Compound  Symmetry  Case  Theory  Result  experiment
Mg4TiN4  P-1  -  DD-r²SCANH  minimum direct energy gap less the fundamental gap with the dielectric-dependent hybrid DD-r²SCANH 0.13 eV  -
Zn$_{3}$Te$_{2}$Se  Cc  (13-3) face  DFT (r2SCAN)  surface energy per unit area 0.34 J m⁻²  -
SnBeCu$_{2}$Te$_{4}$  I-4  (100) face, slab: large  the study of adsorption in HSE06+D4 (starting from r²SCAN's structures)  energy of adsorption of CO from the D4-corrected HSE06 hybrid functional -0.72 eV  -
V$_{6}$SiC$_{4}$  Cmcm  -  DFT (r2SCAN)  mass per unit volume 5.67 g/cm^3; energy above the convex hull of competing phases 44 meV atom⁻¹; cohesive energy E$_{c}$ 6.35 eV atom⁻¹; electronic density of states at the Fermi level N(E$_{F}$) 0.51 per eV per atom  -
AlLaBaO$_{4}$  P2$_{1}$2$_{1}$2$_{1}$  -  DFT (r2SCAN)  STH level depth 2.17 eV; self-trapping energy E$_{ST}$ of a hole 0.714 eV  -
NiPdAl2  P4/mmm  (103) surface, no spin  DFT (r2SCAN)  WF 4.52 eV  -
PbZrO3  Pbam  -  DFT (r2SCAN)  volume 14.4 Å³/atom  volume = 14.27 Å³/atom (100 K, diffraction)
AlRh$_{5}$Mn$_{6}$  Cmmm  -  DFT (r2SCAN)  E$_{f}$ -0.51 eV atom⁻¹  -
Ti$_{2}$Cr$_{2}$LaCa$_{3}$O$_{12}$  P1  -  r²SCAN+U  magnetic moment 0.00 μB/atom  -
AuBe$_{8}$Cd$_{15}$O$_{24}$  P1  (13-1) face  DFT (r2SCAN)  surface energy per unit area 0.93 J m⁻²  -
GaRh$_{2}$Li$_{3}$  Fddd  -  DFT (r2SCAN)  volume 13.1 Å³/atom  -
rock-salt ZrN  Fm-3m  -  DFT (r2SCAN)  calculated band gap 0.00 eV  band gap = 0 eV (a metal, no gap)
Y$_{2}$PI$_{2}$  R-3m  -  r²SCAN+D4  shear modulus 16 GPa; elastic modulus (E) 41 GPa  -
SnCoLi$_{2}$O$_{4}$  P2/m  -  hybrid DFT (HSE06)  calculated band gap 3.50 eV  -
PtGeS  Pca21  -  r²SCAN+rVV10  volume 16.9 Å³/atom  -
Co3GaC  Pm-3m  -  DFT (r2SCAN)  magnetic moment 0.58 μB/atom  -